DFT results

| Formula | Space group | Theory | Result | lab value |
|---|---|---|---|---|
| Te$_{2}$O$_{3}$F$_{2}$ | P$\bar{1}$ | DFT-r2SCAN | electronic permittivity 3.92 | - |
| Na3H(OH)2 | Cm | DFT-r2SCAN | electronic permittivity 2.46; lowest optical vibration at Γ 97 cm⁻¹; highest vibration at Γ, with the longitudinal shift 3743 cm⁻¹; mean frequency of the polar vibrations 143 cm⁻¹ | - |
| tetragonal tungsten bronze K$_{2}$LaNb$_{5}$O$_{15}$ | P4/mbm | DFT-r2SCAN | electronic permittivity 5.41; lowest optical vibration -211 cm⁻¹; highest vibration at Γ, with the longitudinal shift 926 cm⁻¹; largest principal refractive index 2.36; largest principal Born charge of Nb 10.28 e | - |
| LiV$_{2}$ReO$_{9}$ | P3m1 | DFT-r2SCAN | electronic permittivity 2.90; lowest optical vibration -17 cm⁻¹; highest vibration at Γ, with the longitudinal shift 1094 cm⁻¹; largest principal refractive index 1.78; largest principal Born charge of V 6.35 e | - |
| AgSb$_{2}$Se$_{3}$Cl | C2/m | DFT-r2SCAN | electronic permittivity 13.03 | - |
| CdSn$_{2}$Br$_{6}$ | R$\bar{3}$m | DFT-r2SCAN | electronic permittivity 4.70 | - |
| KScS$_{2}$ | R$\bar{3}$m | DFT-r2SCAN | electronic permittivity 5.11; lowest optical vibration at Γ 118 cm⁻¹; highest vibration at Γ, with the longitudinal shift 375 cm⁻¹; lowest polar vibration 182 cm⁻¹; static birefringence 1.29 | - |
| ZrSn$_{2}$S$_{6}$ | P$\bar{3}$m1 | DFT-r2SCAN | electronic permittivity 6.63; lowest optical vibration 16 cm⁻¹; highest vibration at Γ, with the longitudinal shift 357 cm⁻¹; largest principal refractive index 2.79; largest principal Born charge of Zr 6.74 e | - |
| LiMgF3 | P21/c | DFT-PBEsol | electronic permittivity 2.04; lowest optical vibration at Γ 42 cm⁻¹; highest vibration at Γ, with the longitudinal shift 633 cm⁻¹; polar coupling factor 1/ε∞ − 1/ε0 0.407 | - |
| CsMgSb | P63/mmc | DFT-r2SCAN | electronic permittivity 6.55 | - |
| LuCuTe$_{2}$ | P3m1 | DFT-r2SCAN | electronic permittivity 10.63 | - |
| SrNb$_{2}$O$_{6}$ | Pmc2$_{1}$ | DFT-r2SCAN | electronic permittivity 5.13; lowest optical vibration at Γ -40 cm⁻¹; highest vibration at Γ, with the longitudinal shift 965 cm⁻¹ | - |
| GaPO4 | C2221 | DFT-r2SCAN | electronic permittivity 2.46; lowest optical vibration 65 cm⁻¹; highest vibration at Γ, with the longitudinal shift 1209 cm⁻¹; polar coupling factor 1/ε∞ − 1/ε0 0.195 | GaPO4 (P3121): electronic permittivity = 2.57 (optical) |
| Ca10V6O25 | P-6 | DFT-r2SCAN | electronic permittivity 3.36; lowest optical vibration -20 cm⁻¹; highest vibration at Γ, with the longitudinal shift 956 cm⁻¹; polar coupling factor 1/ε∞ − 1/ε0 0.200 | - |
| NaMgF$_{3}$ | Cmcm | DFT-r2SCAN | electronic permittivity 1.92; lowest optical vibration at Γ 110 cm⁻¹; highest vibration at Γ, with the longitudinal shift 604 cm⁻¹ | - |
| ordered Hf$_{0.5}$Zr$_{0.5}$O$_{2}$ | Pc | DFT-r2SCAN | electronic permittivity 4.87; lowest optical vibration at Γ 124 cm⁻¹; highest vibration at Γ, with the longitudinal shift 790 cm⁻¹; mean frequency of the polar vibrations 230 cm⁻¹; ions' part of the static permittivity 18.8 | - |